Calculations on V3Ru (Immm) with PBEsol yield an enthalpy of formation of -0.30 eV atom⁻¹.
Calculations on orthorhombic Al3 As1 Ga1 P1 Sb2 (Amm2, #38) with HSE03 yield a theoretical Eg of 0.84 eV.
With r2SCAN+rVV10, we obtain for trigonal ordered In0.75Ga0.25N (P3m1, #156) a theoretical minimum direct band gap of 0.256 eV.
With PBEsol, we obtain for rhombohedral Al2 Cu1 Ru1 (R3m, #160) (fixed AgCuAl2 cell) a N(E) within ~0.2 eV of EF of 0.546 states/eV per atom, an unscreened plasma energy averaged over polarisation directions of 5.104 eV, an unscreened plasma energy in the basal plane of 4.264 eV, an unscreened plasma frequency along c of 6.463 eV, a ⟨ρλ⟩ (orientational average) of 11.71 10⁻¹⁶ Ω m² and a basal-plane ρλ of 14.49 10⁻¹⁶ Ω m².
With PBEsol, we obtain for tetragonal C4 Si3 Ti1 (P-4m2, #115) (pressurized to 8 GPa) a cell volume per atom of 10.6 Å^3/atom.
As measured, Mn3Si (Fm-3m) has an ordered moment of 0.19 μB (single crystal, for Mn, single-crystal neutron diffraction). With vdW-DF-cx, we obtain for D03 Mn3Si a N(E) within ~0.2 eV of EF of 1.105 states/eV per atom, an average Fermi velocity of 1.776 10⁵ m/s, a spin polarization near EF of 59.13 % and a highest spin magnetic moment among all atomic sites of 2.085 Bohr magnetons.
With HISS, we obtain for Cu3MoN4 (Pmn21) a N(E) within ~0.4 eV of EF of 0.349 states/eV per atom.
Calculations on tetragonal Ni3 Ru1 Si2 (P4mm, #99) with LDA yield a N(E) within ~0.2 eV of EF of 0.581 states/eV per atom.